Computed values

## AgSbF6 [R-3, No. 148], at 3 GPa
DFT (LDA) results
V/N: 12.8 Å3/atom
observed: AgSbF6 (Ia-3) at ambient pressure: volume 14.70 Å³/atom (diffraction)

## La2ZrTiGe2 [Immm, No. 71]
PET-OMat-S (machine-learned potential) results
V/N: 24.6 Å3/atom

## Cu2HgSnS2Se2 [C2, No. 5]
DFT-HSE06 results
V/N: 23.2 Å3/atom

## Ba2SrMg [F-43m]
rMS-RPBEl results
V/N: 49.5 Å3/atom

## SnSeTe [C2/m, No. 12]
BEEF-vdW results
remark: doubtful: it relaxed to a cell whose proportions differ from the given one's by over 8%
V/N: 32.5 Å3/atom

## Cs2MgH4 [I4/mmm]
PET-MAD-S 1.6+D3(BJ) (machine-learned potential) results
V/N: 18.7 Å3/atom
observed: Cs2MgH4 (Pnma): volume 23.59 Å³/atom (diffraction)

## CuBiHfS4 [Imma]
DFT-PBEsol results
V/N: 21.4 Å3/atom

## VMo3 [P4/mmm, No. 123]
DFT-r2SCAN results
V/N: 15.0 Å3/atom

## Mn3Ge [Fm-3m]
DFT-r2SCAN results
V/N: 14.0 Å3/atom

## AgInSeTe [I2_12_12_1, No. 24]
DFT-PBEsol results
V/N: 30.1 Å3/atom

## ZnZr [P-3m1]
DFT-r2SCAN results
V/N: 19.7 Å3/atom
observed: ZnZr (Pm-3m): volume 18.56 Å³/atom (diffraction)

## ZnCdTe2 [P-4m2, No. 115]
PET-OMat-S+D3(BJ) (machine-learned potential) results
V/N: 31.3 Å3/atom

## TiAu5 [Cmmm, No. 65]
DFT-HSE06 results
V/N: 17.4 Å3/atom

## Hf3C2O [P-3m1, No. 164]
r²SCAN-L results
V/N: 12.3 Å3/atom

## Cd4SSeTe2 [P3m1, No. 156]
HSE12 results
V/N: 31.0 Å3/atom

## Ta2Os [P-3m1, No. 164]
r²SCAN-L results
V/N: 16.6 Å3/atom

## In5P2AsBi2 [R3m, No. 160]
DFT-r2SCAN results
V/N: 31.1 Å3/atom

## Al2BN2P [Imm2]
DFT-r2SCAN results
V/N: 11.1 Å3/atom

## Sr2STe [R-3m]
DFT-PBEsol results
V/N: 31.2 Å3/atom

## MgTe [R3m]
r²SCAN-L results
V/N: 33.3 Å3/atom
observed: MgTe (P63mc): volume 32.42 Å³/atom (diffraction)

## Cs2InBiCl6 [Fm-3m]
r²SCAN+SOC results
V/N: 35.2 Å3/atom

## CaLaPd2As2 [P-3m1]
r²SCAN+rVV10 results
V/N: 21.6 Å3/atom

## CdO [Fm-3m], -0.8% uniaxial strain along [001]
DFT (LDA) results
V/N: 12.5 Å3/atom
observed: unstrained CdO (Fm-3m): volume 12.94 Å³/atom (diffraction)

## body-centered cubic V
DFT-r2SCAN results
V/N: 13.3 Å3/atom
observed: volume 13.73 Å³/atom (diffraction)